When ordered Sn₀.₅Si₀.₅O₂ (No. 141) is calculated with HSE06, the theoretical bandgap is 4.25 eV.
When Ag16 Al15 S8 Sb1 Se24 (No. 1) is calculated with r2SCANh, the theoretical bandgap is 1.99 eV.
We ran r2SCAN on N2 Sc1 Zr1 (No. 129) and found that its theoretical bandgap is 0.00 eV.
When Al3 Ba2 O6 (No. 217) is calculated with DD-r2SCANH with spin-orbit coupling, the theoretical bandgap is 0.64 eV.
We ran r2SCAN+rVV10 on Cu1 Gd1 Hg7 S8 Se8 Zn7 (No. 8) and found that its theoretical bandgap is 0.15 eV.
When Ba1 Ca1 Cs4 H8 (No. 65) is calculated with r2SCAN, the theoretical bandgap is 3.04 eV.
When TlCu5S3 (Cmcm) is calculated with HSE06, the theoretical bandgap is 0.53 eV.
When Al1 Cu4 Ga3 Te8 (No. 81) is calculated with HSE06, the theoretical bandgap is 1.50 eV. When CuAl0.25Ga0.75Te2 (alloy, I-42d) is measured, the band gap is 1.34 eV (nanostructure).